{"formula": "ordered In₀.₅Al₀.₂₅Ga₀.₂₅Se", "sg": "C2", "xc": "GGA-PBEsol", "highest Γ-point phonon frequency of the simulation cell [1/cm]": 366.2}
{"formula": "ZnLaSn", "sg": "I4/mmm", "xc": "SevenNet-0 (machine-learned potential)", "polycrystalline shear modulus in the Voigt-Reuss-Hill approximation [GPa]": 18.14, "modulus of elasticity (Hill average) [GPa]": 48.82, "elastic constant C11 [GPa]": 82.30, "elastic constant C12 [GPa]": 45.31, "elastic constant C13 [GPa]": 36.98, "elastic constant C33 [GPa]": 74.01}
{"formula": "Ti₂TaAl₃", "sg": "P3̄m1", "xc": "GGA-PBEsol", "volume [Å³/atom]": 16.0}
{"formula": "Au₄Zn", "sg": "I4/mmm", "xc": "r²SCAN+D4+SOC", "volume [Å³/atom]": 16.4}
{"formula": "Fe₂Al₃", "sg": "P3̄m1", "xc": "PET-OMat-S (machine-learned potential)", "remark": "not the ground state; without LO-TO splitting", "highest optical phonon frequency at Γ [1/cm]": 393}
{"formula": "ordered Mg₀.₂₅Cd₀.₂₅Zn₀.₅O", "sg": "Pmm2", "xc": "PET-OMAD-S+D3(BJ) (machine-learned potential)", "volume [Å³/atom]": 12.5}
{"formula": "LiAgGa₂Se₄", "sg": "I4̄2m", "case": "lattice fixed to that of LiAgGa₂S₄", "xc": "GGA-PBEsol", "frequency of the lowest Γ-point optical mode (negative values denote imaginary frequencies) [1/cm]": 17.50}
{"formula": "TiTa₂V₃C₃", "sg": "P3m1", "xc": "DFT-LDA", "volume [Å³/atom]": 11.7}
{"formula": "RhAl₄", "sg": "R3̄m", "xc": "PBEsol+DMFT", "largest screened d-shell local moment in the paramagnetic phase [μ_B]": 0.096, "maximum instantaneous local moment of a d shell [μ_B]": 1.163, "quasiparticle mass enhancement factor m*/mb": 1.086}
{"formula": "InSb", "sg": "I41/amd", "xc": "HSEsol", "remark": "doubtful: it relaxed to a cell whose proportions differ from the given one's by over 8%", "density of states N(E) averaged over approximately EF ± 0.2 eV [states/eV per atom]": 0.396, "mean Fermi velocity ⟨vF⟩ [10⁵ m/s]": 13.36}
{"formula": "Sr₂CuInO₃S", "sg": "P4/nmm", "case": "ε_biax = -0.8% in the (001) plane", "xc": "GGA-PBEsol", "frequency of the lowest Γ-point optical mode (negative values denote imaginary frequencies) [1/cm]": -48.36}
{"formula": "Ca₂MgS₃", "sg": "Immm", "xc": "rev-vdW-DF2", "ΔEf [eV per atom]": -2.08}
{"formula": "CdCuVO₄", "sg": "Cm", "xc": "DFT-LDA", "net spin moment [μB per atom]": 0.00}
{"formula": "LiAlO2", "sg": "I-42d", "xc": "HISS", "frequency of the lowest Γ-point optical mode (negative values denote imaginary frequencies) [1/cm]": 311.8}
{"formula": "Cs₂ScInI₄Br₂", "sg": "P1̄", "xc": "r²SCAN", "crystallographic density Dx [g cm⁻³]": 4.161, "mean nearest-neighbor separation [angstrom]": 3.022, "a-axis length [angstrom]": 8.148, "length of lattice vector b [angstrom]": 8.385, "c lattice constant [angstrom]": 8.522, "mean distance between the cesium site and the 7 closest atoms [angstrom]": 3.986}
{"formula": "rock-salt InN", "sg": "Fm-3m", "case": "-3% uniaxial strain along [110]", "xc": "r²SCAN", "volume [Å³/atom]": 12.4, "measured": "unstrained InN (P63mc): volume = 15.39 Å³/atom (diffraction)"}
{"formula": "ordered Sn₀.₅Ge₀.₂₅Si₀.₂₅As", "sg": "I4̄2m", "xc": "PET-MAD-S 1.6 (machine-learned potential)", "remark": "without LO-TO splitting", "highest optical phonon frequency at Γ [1/cm]": 338}
{"formula": "LiCuSc₂Te₄", "sg": "I4̄2m", "xc": "r²SCAN", "ΔEf [eV per atom]": -0.98}
{"formula": "Ti₃MoSi₂", "sg": "Fmm2", "case": "+1% [010] uniaxial strain", "xc": "HSE", "frequency of the lowest Γ-point optical mode (negative values denote imaginary frequencies) [1/cm]": 169.4}
{"formula": "Ti₂TaMo₃", "sg": "Cmmm", "xc": "r²SCAN", "volume [Å³/atom]": 16.0}
{"formula": "Ga₄AlAs₃N₂", "sg": "C2", "case": "under an applied pressure of 16 GPa", "xc": "GGA-PBEsol", "frequency of the lowest Γ-point optical mode (negative values denote imaginary frequencies) [1/cm]": 94.87}
{"formula": "ZrNbN₂", "sg": "C2/m", "xc": "PBEsol+DMFT", "largest screened d-shell local moment in the paramagnetic phase [μ_B]": 0.165, "maximum instantaneous local moment of a d shell [μ_B]": 1.608, "quasiparticle mass enhancement factor m*/mb": 1.104}
{"formula": "InGaO3", "sg": "Pcca", "xc": "GGA-PBEsol", "volume [Å³/atom]": 12.2, "measured": "InGaO3 (P63/mmc): volume = 11.42 Å³/atom (diffraction)"}
{"formula": "rock-salt scandium monoselenide", "xc": "HSE", "volume [Å³/atom]": 20.1, "measured": "volume = 20.09 Å³/atom (diffraction)"}